Calculated properties

[LDA] TaRu2N3 (P-6m2, #187): volume per atom = 10.0 Å³ per atom
[LDA] hexagonal FeTe (P63/mmc, #194), +0.5% uniaxial deformation along [0001] (remark: doubtful): volume per atom = 17.8 Å³ per atom; vs measured: unstrained FeTe (P63/mmc): volume = 17.67 Å³/atom (diffraction)
[PBE] ordered Mg0.75Zn0.25S (Pm-3m, #221): volume per atom = 17.5 Å³ per atom
[MACE-MPA-0 (machine-learned potential)] VO (Pm-3m, #221): volume per atom = 12.1 Å³ per atom; vs measured: VO (Fm-3m): volume = 8.74 Å³/atom (diffraction)